Calculated properties

NaTaN2 [No. 166], -0.8% (11-20) biaxial strain
functional: DFT (PBEsol)
longitudinal speed of sound in a polycrystal: 5.960 km/s
transverse speed of sound in a polycrystal: 3.590 km/s
elastic Debye temperature: 522.1 K

zinc blende cadmium monosulfide
functional: Stillinger-Weber (force field)
longitudinal speed of sound in a polycrystal: 4.913 km/s
transverse speed of sound in a polycrystal: 2.937 km/s
elastic Debye temperature: 331.6 K
lab value: CdS (hexagonal, point group 6mm, P63mc): longitudinal speed of sound 4500 m/s, or 4.5 km/s (single crystal, extensional mode), transverse speed of sound 1800 m/s (single crystal, shear mode); CdS (wurtzite, P63mc): Debye temperature 219.32 K (from elastic constants)

MgZnO2 [No. 187], uniaxial strain ∥ [1-100]: +1%
functional: DFT (PBEsol)
longitudinal speed of sound in a polycrystal: 6.848 km/s
transverse speed of sound in a polycrystal: 3.391 km/s
elastic Debye temperature: 506.6 K

cubic Laves phase LaAl2 [Fd-3m]
functional: PET-OMAD-S (machine-learned potential)
longitudinal speed of sound in a polycrystal: 4.575 km/s
transverse speed of sound in a polycrystal: 2.525 km/s
elastic Debye temperature: 301.1 K
lab value: Debye temperature 352 K (calorimetric, low-temperature heat capacity)

Na2LiY3S6 [No. 12]
functional: DFT-LDA
longitudinal speed of sound in a polycrystal: 5.397 km/s
transverse speed of sound in a polycrystal: 3.168 km/s
elastic Debye temperature: 381.9 K

ZrCoAs [No. 216]
functional: PET-OMAD-S (machine-learned potential)
longitudinal speed of sound in a polycrystal: 5.753 km/s
transverse speed of sound in a polycrystal: 3.214 km/s
elastic Debye temperature: 421.8 K

3C-carborundum, -2.4% (001) biaxial strain
functional: DFT (PBEsol)
longitudinal speed of sound in a polycrystal: 12.33 km/s
transverse speed of sound in a polycrystal: 7.582 km/s
elastic Debye temperature: 1156 K
lab value: unstrained SiC (3C, F-43m): Debye temperature 1200 K (300 K); unstrained SiC (cubic, F-43m): longitudinal speed of sound 11.2 km/s; unstrained SiC (phase not stated): transverse speed of sound 7220 m/s (ceramic, sintered plate, average of nine points, ultrasonic pulse-echo)

rock salt cadmium monoxide, at 4 GPa
functional: DFT (PBEsol)
longitudinal speed of sound in a polycrystal: 5.302 km/s
transverse speed of sound in a polycrystal: 2.506 km/s
elastic Debye temperature: 359.7 K
lab value: CdO (cubic, Fm-3m) at ambient pressure: Debye temperature 415 K

rock salt strontium monotelluride [No. 225], +3.6% (111) biaxial strain
functional: DFT (PBEsol)
longitudinal speed of sound in a polycrystal: 3.455 km/s
transverse speed of sound in a polycrystal: 2.047 km/s
elastic Debye temperature: 201.9 K

WV2 [No. 227], in the TaV2 lattice
functional: PET-MAD-S 1.6 (machine-learned potential)
longitudinal speed of sound in a polycrystal: 4.909 km/s
transverse speed of sound in a polycrystal: 2.411 km/s
elastic Debye temperature: 327.4 K

rock salt sodium fluoride [No. 225]
functional: DFT (PBE)
longitudinal speed of sound in a polycrystal: 5.635 km/s
transverse speed of sound in a polycrystal: 3.330 km/s
elastic Debye temperature: 466.0 K
lab value: longitudinal speed of sound 5.66 km/s (cubic, single crystal, 298 K), transverse speed of sound 3.33 km/s (isotropic speed), Debye temperature 492 K (NaCl structure, from elastic constants, near 0 K)

SrCaFe4As4 [Cmmm]
functional: DFT (PBEsol)
longitudinal speed of sound in a polycrystal: 5.086 km/s
transverse speed of sound in a polycrystal: 3.018 km/s
elastic Debye temperature: 391.1 K

B1 common salt
functional: DFT (PBEsol)
longitudinal speed of sound in a polycrystal: 4.581 km/s
transverse speed of sound in a polycrystal: 2.631 km/s
elastic Debye temperature: 310.1 K
lab value: longitudinal speed of sound 4.6 km/s (halite), transverse speed of sound 2630 m/s, or 2.63 km/s (halite), Debye temperature 281 K (298 K, calorimetric, room temperature fit)

pyrite-type PtSb2 [Pa-3]
functional: PET-OMAD-S (machine-learned potential)
longitudinal speed of sound in a polycrystal: 4.029 km/s
transverse speed of sound in a polycrystal: 2.180 km/s
elastic Debye temperature: 256.6 K
lab value: Debye temperature 330 K (pyrite, single crystal, 0 K, calorimetric, approximate)

Al3BN4 [P-43m]
functional: DFT (PBE)
longitudinal speed of sound in a polycrystal: 11.29 km/s
transverse speed of sound in a polycrystal: 6.671 km/s
elastic Debye temperature: 1043 K

NbRuSi [No. 216]
functional: MACE-MPA-0 (machine-learned potential)
longitudinal speed of sound in a polycrystal: 7.171 km/s
transverse speed of sound in a polycrystal: 3.519 km/s
elastic Debye temperature: 451.1 K

Al3Pt [No. 223]
functional: PET-OMAD-S (machine-learned potential)
longitudinal speed of sound in a polycrystal: 5.101 km/s
transverse speed of sound in a polycrystal: 2.675 km/s
elastic Debye temperature: 360.6 K

Sc2AlIn5 [I4/mmm]
functional: DFT (PBEsol)
longitudinal speed of sound in a polycrystal: 4.104 km/s
transverse speed of sound in a polycrystal: 2.220 km/s
elastic Debye temperature: 266.6 K

In3GaP4 [P-43m]
functional: DFT (PBEsol)
longitudinal speed of sound in a polycrystal: 5.051 km/s
transverse speed of sound in a polycrystal: 2.788 km/s
elastic Debye temperature: 320.8 K

rock salt titanium(IV) carbide, at 3 GPa
functional: PET-OMAD-S (machine-learned potential)
longitudinal speed of sound in a polycrystal: 9.921 km/s
transverse speed of sound in a polycrystal: 5.549 km/s
elastic Debye temperature: 859.6 K
lab value: TiC (Fm-3m) at ambient pressure: longitudinal speed of sound 10.09 km/s (ceramic, 96% dense, pulse-echo ultrasonic), transverse speed of sound 6.1 km/s (ceramic, 96% dense, pulse-echo ultrasonic), Debye temperature 916 K (single crystal)

Hf3ZrN4 [No. 221]
functional: PET-OMat-S (machine-learned potential)
longitudinal speed of sound in a polycrystal: 5.976 km/s
transverse speed of sound in a polycrystal: 3.333 km/s
elastic Debye temperature: 485.8 K

YScGaN3 [P3m1], -2.25% biaxial strain in the (0001) plane
functional: DFT (PBEsol)
longitudinal speed of sound in a polycrystal: 7.714 km/s
transverse speed of sound in a polycrystal: 4.093 km/s
elastic Debye temperature: 608.8 K

Sr4Te3S [Pm-3m]
functional: DFT (PBEsol)
longitudinal speed of sound in a polycrystal: 3.876 km/s
transverse speed of sound in a polycrystal: 2.260 km/s
elastic Debye temperature: 230.3 K

Na5Li3Te4 [No. 215]
functional: PBEsol+D3(BJ)
longitudinal speed of sound in a polycrystal: 3.504 km/s
transverse speed of sound in a polycrystal: 1.886 km/s
elastic Debye temperature: 209.1 K